formula; symmetry; case; method; volume per atom [Å^3/atom]; observed
Pb3SnSe4; C2/m; at 1 GPa; GFN1-xTB (tight binding); 24.7; -
K4Cd4As2BiSb; No. 107; -1.2% biaxial strain parallel to (110); AM05; 29.4; -
CdCuZn2O4; No. 10; 4 GPa; r2SCAN; 10.5; -
Nb5VCoCu; Pmm2; -; r2SCAN; 15.7; -
NpP; No. 221; -; r2SCAN; 20.9; -
Al2CS; No. 115; -; PET-OMat-S (machine-learned potential); 15.5; -
ScKSnS4; No. 74; -; PET-OMat-S (machine-learned potential); 26.5; -
KScBi2O6; No. 146; R3 ordered phase, 100% dissimilar pairs; PBEsol; 14.9; -
quaternary Heusler MnFeCoGa; -; -0.75% biaxial strain parallel to (001); PBEsol; 11.1; -
Sc3NiZn2; No. 164; -; PET-OMat-S (machine-learned potential); 17.7; -
RbKH2I4; No. 79; -; HSE06; 37.8; -
YWF6; No. 225; -0.5% biaxial strain parallel to (001); r2SCAN; 18.6; -
Al2SnI6; R3; -; HSE06+D3; 43.3; -
ZrV2Se4Te2; P3m1; no spin; rev-vdW-DF2; 22.7; -
PdAu4Ag3; No. 139; -; PBEsol; 16.5; -
PbSiGe6; I-4; -; GFN1-xTB (tight binding); 25.7; -
RuAsSe; No. 4; +1% biaxial strain parallel to (001); r2SCAN-L; 18.3; -
BiSbOS2; No. 129; -; r2SCAN+D3(BJ); 20.7; -
Tl4MnSnF12; R-3m; -1% biaxial strain in the (0001) plane; r2SCAN; 17.2; -
CoSn2; No. 140; +1% [100] uniaxial strain; SevenNet-0 (machine-learned potential); 18.6; unstrained CoSn2 (I4/mcm): volume = 18.42 Å³/atom (diffraction)
AgSbTe2; Cmmm; -; SevenNet-l3i5 (machine-learned potential); 28.5; AgSbTe2 (P4/mmm): volume = 27.91 Å³/atom (293 K, diffraction)
MgSnHfO4; No. 74; -; r2SCAN; 13.9; -
NpF3; No. 176; -; r2SCAN; 16.0; -
InGa6P4Sb3; No. 8; -; PET-OMat-S (machine-learned potential); 25.2; -
SrCa5Ir2O12; No. 1; -; PBEsol; 14.0; -
PbZnS2; No. 122; -; optPBE-vdW; 24.6; -
Hf5SSe4Te5; P3m1; -; rev-vdW-DF2; 26.9; -
TaMo2; No. 194; -; vdW-DF3-opt1; 16.8; -
C16H4Br4N4; No. 2; +2.4% biaxial strain parallel to (100); r2SCAN+D3(BJ); 13.8; -
Ba2Zn7Al; No. 115; -; SevenNet-0 (machine-learned potential); 22.6; -
PbSn2ZnTe4; Pmm2; at 1 GPa; r2SCAN; 30.9; -
C40 TiSi2; P6222; +1.5% uniaxial strain along [1-100]; PBEsol; 14.0; unstrained TiSi2 (Fddd): volume = 14.14 Å³/atom (diffraction)